First-principles data

At the GGA-PBE level, orthorhombic ordered Na₀.₂₅Li₀.₇₅H (Pmmm) (-1.5% equibiaxial strain in (100)) shows a longest distance from Li to its first shell of neighbours of 2.180 Å and a strain normal to the (100) plane of 0.325 %.

According to CHGNet 0.3.0+D3(BJ) (machine-learned potential), wurtzite CdS (P63mc) (remark: without LO-TO splitting) has a highest zone-center phonon frequency of 288 cm⁻¹. In experiments on CdS (F-43m), the highest zone-centre phonon is 246 cm⁻¹ (film, 4.1 nm, 100 K, in situ resonant Raman).